First-principles data

| Crystal | Symmetry | Case | Theory | Remark | Result | measured |
|---|---|---|---|---|---|---|
| HfZr4C2N3 | Cm | - | PBE | - | N(E) within ~0.4 eV of E_F 0.260 states/eV per atom | - |
| trigonal HfN3TiZr | P3m1 | neutral Hf vacancy, 24-atom cell | PBE | - | N(E) within ~0.4 eV of E_F 0.325 states/eV per atom | - |
| tetragonal GeO4Zr | I-4m2 | (100) face, 7.6 Å film | PBEsol | - | ionization potential (IP) 6.67 eV | - |
| Ruddlesden-Popper Ba2SnO4 | I4/mmm | (001) surface, 13.3 Å film | HSE06@PBE | - | theoretical lowest direct band-gap energy E_dir 4.023 eV | - |
| CdZnSe2 | P3m1 | (11-20) surface, 8.4 Å film | PBE0@PBE | - | theoretical lowest direct band-gap energy E_dir 3.237 eV | bulk CdZnSe2 (alloy, F-43m): band gap = 2.1 eV (experimental value quoted from Adachi's 2009 compilation) |
| tetragonal SSeTe2Zn4 | P-42m | - | PBEsol | - | cell length a 5.797 Å; lattice parameter c 5.769 Å | - |
| TaNbTe8 | P422 | (100) surface, 19.9 Å film | PBE | - | work function Φ 4.71 eV | - |
| α-N4Si3 | - | neutral N vacancy (site 2 of 4), 28-atom cell | PBEsol | - | mean outward displacement of first-shell atoms from the defect site -0.080 Å; largest host-atom relaxation distance 0.086 Å | - |
| B2 PdCu | Pm-3m | (110) surface, 14.7 Å film | PBE | - | work function Φ 5.02 eV | - |
| TiNb3C2N2 | P-6m2 | (11-20) surface, 6.1 Å film | PBE | - | N(E) within ~0.2 eV of E_F 0.532 states/eV per atom | - |
| Ag | - | (10-10) film, about 10 Å thick, with Cu for the outermost Ag | PBE | - | N(E) within ~0.2 eV of E_F 0.297 states/eV per atom | - |
| Pb2BrI3 | P3m1 | neutral Br-on-Pb antisite (next to 3 Br and 3 I), 24-atom cell | PBE+D3 | doubtful: the moment doesn't fit the electron count, so bands are partly filled on this k-mesh | total spin moment per cell 0.870 μ_B; highest spin moment of any atom 0.327 μ_B | - |
| ZnTe | I-4m2 | I substituting for Te, under -1.2% of biaxial strain in the (001) plane, 25% I | PBE | - | cell length a 4.318 Å; lattice parameter c 6.673 Å; average nearest-neighbor distance at the 4-coordinate dopant site 2.895 Å; relative change in volume per atom 6.634 % | - |
| hexagonal AsHgK2 | P6_3/mmc | - | PBEsol | - | average volume per atom 30.5 Å³ per atom | - |
| TaPbSe2 | P-6m2 | W substituting for Ta, 11.1% W | r²SCAN | - | cell length a 3.460 Å; lattice parameter c 9.428 Å; average nearest-neighbor distance at the 6-coordinate dopant site 2.561 Å; relative change in volume per atom -0.344 % | - |
| 3R-MoSSe | R3m | nanosheet, 3 layers | r²SCAN | doubtful | ionization potential (IP) 5.97 eV | - |
| Hf3Zr2N5 | C2/m | Ta substituting for Zr, 1 in 6 | PBE | - | N(E) within ~0.4 eV of E_F 0.329 states/eV per atom | - |
| alpha-MoTe2 | - | neutral Mo vacancy, under +1% of biaxial strain in the (0001) plane, 24-atom cell | rev-vdW-DF2 | - | mean outward displacement of first-shell atoms from the defect site -0.058 Å; largest host-atom relaxation distance 0.074 Å | - |
| wurtzite GaP | P63mc | (10-10) surface, 13.4 Å film | PET-OMAD-S (machine-learned potential) | - | surface energy per unit area 0.76 J m-2 | GaP (F-43m): surface energy = 2 J/m² (single crystal, (111) face, indentation bend fracture) |
| trigonal Cd3S2Te | P3m1 | neutral Cd vacancy (next to 1 S and 3 Te), under -3% of biaxial strain in the (0001) plane (on the ordered crystal's own axes), 24-atom cell, from the pure elements | PBE | doubtful: it includes the strain energy of another functional's geometry | E_form 0.19 eV | - |
| Fe | - | (111) film, about 8 Å thick | PBE | - | cell length a 4.017 Å; mean nearest-neighbour (NN) spacing 2.381 Å; thickness d from the bottommost to the topmost atom 7.138 Å | - |
| In5AlP5As | P3m1 | Cd substituting for Al, 1 in 4 | PBEsol | - | theoretical maximum bandgap in the neighbourhood of the Fermi energy 0.573 eV; theoretical energy of the lowest unoccupied state relative to the highest occupied state 0.000 eV | - |
| monoclinic C3N3Nb5Ti | Cm | O-on-C substitution (site 2 of 3), 16.7% O | LDA | - | N(E) within ~0.4 eV of E_F 0.384 states/eV per atom | - |
| cubic B6Ca | Pm-3m | (110) face, 8.8 Å film | PBEsol | doubtful: the k-mesh, or the interpolation on it, may be too coarse | work function Φ 5.14 eV | B6Ca (Pm-3m): work function = 2.9 eV (thermionic) |
| trigonal AlGaN2 | P3m1 | (11-20) face, 4.7 Å film | PBE+D3 | - | electron affinity (EA) 3.83 eV | - |
| NiAs-type CrSb | - | (10-10) face, 10.4 Å film | PBE | - | N(E) within ~0.2 eV of E_F 0.460 states/eV per atom; DOS spin polarization near E_F 44.82 %; highest spin moment of any atom 2.911 μ_B | - |
| hexagonal La2O3 | P-3m1 | (11-20) surface, 7.8 Å film | PBE | doubtful: it includes the strain energy of another functional's geometry | surface energy per unit area 0.94 J m-2 | - |
| orthorhombic Cl2P2TiZr | Pmm2 | - | PBE+D3(BJ) | - | N(E) within ~0.2 eV of E_F 0.159 states/eV per atom | - |
| Mg3Sc | Pm-3m | - | PBEsol | - | N(E) within ~0.2 eV of E_F 0.902 states/eV per atom; avg. Fermi velocity v_F 4.342 10⁵ m/s | - |
| trigonal Ge5Si2Sn | P3m1 | B-on-Si substitution (site 2 of 2), 1 in 8 | PBEsol | - | cell length a 3.979 Å; lattice parameter c 13.28 Å; average nearest-neighbor distance at the 4-coordinate dopant site 2.162 Å; relative change in volume per atom -2.884 % | - |
| rhombohedral BiSbSnTe4 | R3m | - | LDA | doubtful: the gap is so narrow that the bands may be crossed or inverted | theoretical band gap 0.08 eV | - |
| rocksalt AgCl | Fm-3m | (110) face, 9.6 Å film | PBE+D3 | doubtful: it includes the strain energy of another functional's geometry | surface energy per unit area 0.54 J m-2 | - |